First-principles data

CoFe2Ge in P4/mmm, No. 123 by MACE-MPA-0 (machine-learned potential) -> elastic constant C44 112.4 GPa, Hill-averaged Poisson ratio 0.377
SnCd4Te5 in R-3m, No. 166 by PBEsol -> average DOS within approximately ±0.2 eV of the Fermi level 0.186 states/eV per atom
MgCdHgTe3 in C2221 by r²SCAN -> calculated band gap E_g 1.07 eV
CdMn3Se2Te2 in R3m, at 1.5 GPa by PBEsol (remark: not the ground state) -> cell length a 4.248 Å, lattice parameter c 41.78 Å, density 5.268 g/cm3, mean nearest-neighbour distance 2.557 Å, shortest Se–neighbor distance in the first coordination shell 2.472 Å, longest center-to-vertex distance in the Se coordination polyhedron 2.613 Å
Ga3AlN2As2 in Pm, -2% biaxial strain in the (001) plane by PET-OMat-S (machine-learned potential) -> strain energy per atom 7.619 meV per atom, half-trace of the in-plane stress tensor (compression negative) -3.626 GPa
NbBi3O7 in C2221, No. 20 by TM (remark: doubtful) -> m_h* (harmonic average over directions) 1.203 m0
ZnIrMg2O6 in R3, No. 146, +1.5% [11-20]/[0001] shear strain by optB88-vdW -> average DOS within approximately ±0.2 eV of the Fermi level 0.711 states/eV per atom
CoPt2Si in Fmmm, No. 69 by PBEsol -> formation energy -0.51 eV per atom
6H-Ta2Ba4O9 in P63/m, No. 176, uniaxial strain ε = -2.4% along [1-100] by r²SCAN -> calculated smallest valence-to-conduction band gap at the same k-point 4.528 eV
Mg3Ag2P2S in P4/mmm by r²SCAN -> volume per atom 17.9 Å³/atom
BaZnPb6 in P4/mmm, on the lattice of BaZnIn6 by HSE06 -> calculated band gap E_g 0.00 eV
CoNi2 in P-3m1 by MACE-MPA-0 (machine-learned potential) -> G_VRH 102.5 GPa, E_VRH 264.4 GPa, elastic constant C11 371.1 GPa, elastic constant C12 143.5 GPa, elastic constant C13 117.6 GPa, elastic constant C33 386.7 GPa
Ga4ZnLiCo6 in I4/mmm, No. 139 by HSE06 -> calculated band gap E_g 0.00 eV
InZn2Sb2 in I4/mmm, No. 139 by MACE-MPA-0 (machine-learned potential) -> formation energy 0.02 eV per atom
Sn2In3Ni4Sb in P3m1, No. 156 by PET-OMat-S (machine-learned potential) -> K_0 85 GPa
PdTe in P63mc, No. 186 by HSE06 (remark: doubtful: it relaxed to a cell whose proportions differ from the given one's by over 8%) -> formation energy -0.23 eV per atom [observed: PdTe (kotulskite, P63/mmc): formation enthalpy = -37.7 kJ/mol (298.15 K)]
SnRu3Cr2 in P4/mmm, No. 123 by WC -> net magnetic moment μ 0.32 μ_B/atom
VSc2AsO8 in I-4, No. 82 by TASK -> 50th-percentile optical transition energy 7.747 eV
Mn3Fe2Pt in P3m1 by HISS (remark: not the ground state) -> calculated band gap E_g 0.00 eV
ordered Mg0.5Zn0.5Pd in P4/mmm, No. 123, P4/mmm ordered phase, 67% dissimilar pairs by r²SCAN -> density 8.584 g/cm3, mean nearest-neighbour distance 2.681 Å
Al6Co6Ti in Immm, No. 71 by EAM (force field) (remark: doubtful: it relaxed to a cell whose proportions differ from the given one's by over 8%) -> volume per atom 14.6 Å³/atom
FeBaSbO6 in P312, No. 149, FM spin arrangement by PBEsol+SOC -> net magnetic moment μ 0.33 μ_B/atom
ZrLaNO2 in Imma, No. 74 by r²SCAN -> density 6.487 g/cm3, mean nearest-neighbour distance 2.167 Å, cell length a 5.786 Å, cell length b 8.380 Å, lattice parameter c 5.831 Å, shortest Zr nearest-neighbor distance 2.107 Å
C5H5Br2N in Pca21, No. 29, under 1.5 GPa pressure by PET-MAD-S 1.6+D3(BJ) (machine-learned potential) (remark: without LO-TO splitting) -> highest phonon wavenumber at q = 0 (without LO–TO splitting) 3233 cm^-1
Ga4CoSc5 in P4/mmm, No. 123 by SevenNet-0 (machine-learned potential) (remark: without LO-TO splitting) -> highest phonon wavenumber at q = 0 (without LO–TO splitting) 206 cm^-1
AlGaS2Te in Pmm2 by r²SCAN -> formation energy -0.87 eV per atom
ordered GaSe0.5S0.5 in P21/m, No. 11 by rev-vdW-DF2 -> volume per atom 23.5 Å³/atom
C6H4BrNO3 in P21/c, No. 14, under 1 GPa pressure by r2SCAN+D3(BJ) (remark: doubtful) -> electron effective mass m* 1.99 m0
Co3Ta in Pmmn, No. 59 by HSE06 -> volume per atom 12.9 Å³/atom [observed: Co3Ta (Pm-3m): volume = 12.36 Å³/atom (diffraction)]
WZrS4 in P2/m, No. 10 by rev-vdW-DF2 -> average DOS within approximately ±0.2 eV of the Fermi level 0.531 states/eV per atom, G_VRH 34.63 GPa, E_VRH 83.08 GPa, Hill-averaged Poisson ratio 0.200
quaternary Heusler CrFeCoGe in F-43m by LDA (remark: without LO-TO splitting) -> highest phonon wavenumber at q = 0 (without LO–TO splitting) 259 cm^-1
C7H8S in P21, No. 4, (010) plane strained biaxially by +3.6% by PET-OMAD-S+D3(BJ) (machine-learned potential) (remark: doubtful: it relaxed to a cell whose proportions differ from the given one's by over 8%) -> volume per atom 9.9 Å³/atom